Fe4Co [No. 69] (+2% biaxial strain in (001), no Poisson relaxation) was studied in PBEsol (remark: doubtful), where its mean density of states in a window of roughly ±0.2 eV centred on EF equals 0.749 states/eV per atom and its elastic strain energy equals 11.55 meV atom⁻¹.
In2ScAlN4 [No. 6] (+3% equibiaxial strain in (100)) was studied in revTPSS, where its computed band gap equals 0.86 eV.
SnGeSSe3 [P3m1] (+2% uniaxial strain along [1-100], other dimensions held) was studied in PET-MAD-S 1.6+D3(BJ) (machine-learned potential), where its elastic strain energy equals 3.171 meV atom⁻¹ and its applied uniaxial stress (σ > 0 for tension) equals 2.031 GPa.
Sc2Ga [P63/mmc] was studied in SCAN, where its mean density of states in a window of roughly ±0.2 eV centred on EF equals 1.314 states/eV per atom.
Within PET-OMAD-S (machine-learned potential), BaCaPI [No. 25] is found to have a cell volume per atom of 44.4 Å³ per atom.
Ba6Cr5O15 [No. 155] was studied in PBE+U, where its highest spin moment of any atom equals 2.880 μ_B.
Ga2Al3P2As3 [No. 44] was studied in revPBE+D3(BJ), where its electron effective mass equals 0.24 m_0.
Within GFN1-xTB (tight binding), In2GaAlN4 [Cm] (+1.5% uniaxial strain along [100]) is found to have a cell volume per atom of 15.0 Å³ per atom.
Sc3InGa2N6 [No. 5] (same cell size and shape as Sc3InAl2N6) was studied in r2SCAN, where its electron effective mass equals 0.54 m_0.
Within PBE+U, grattarolaite (Fe3PO7) [No. 160] is found to have a lattice parameter a of 8.129 angstrom and a c-axis lattice parameter of 6.917 angstrom. Measurements on it find a = 8.006, c = 6.863 Å (diffraction).
HfTiGe2Si2 [No. 5] (+1.2% equibiaxial strain in (001)) was studied in PBEsol, where its lattice parameter a equals 5.054 angstrom, its lattice constant b equals 8.627 angstrom, its c-axis lattice parameter equals 5.060 angstrom, its density equals 7.432 g/cm^3, its mean nearest-neighbour (NN) spacing equals 2.620 angstrom and its shortest Si–X distance (X in the first shell) equals 2.611 angstrom.
platinum dibismuthide [No. 164] was studied in PET-MAD-S 1.6 (machine-learned potential), where its formation energy per atom equals -0.21 eV/atom.
ordered Sn0.2Si0.8C [No. 156] (P = 6 GPa) was studied in PET-OMAD-S (machine-learned potential), where its cell volume per atom equals 11.1 Å³ per atom.
Within AM05, AgCuCl2 [No. 156] (+1.2% equibiaxial strain in (0001)) is found to have a directionally averaged hole effective mass (harmonic mean) of 1.079 m_0, an elastic strain energy of 0.645 meV atom⁻¹ and a mean in-plane normal stress in the tension-positive convention of 0.398 GPa.
Within HSE06, magnesium germanium nitride [No. 156] is found to have a computed minimum direct energy gap of 1.435 eV. In the lab, MgGeN2 (Pna21) shows a band gap of 4.28 eV (film, optical transmittance).
Within vdW-DF-C09, hexagonal boron nitride (uniaxial strain ε = -2% along [1-100]) is found to have an elastic strain energy of 9.695 meV atom⁻¹ and an applied uniaxial stress (σ > 0 for tension) of -18.19 GPa.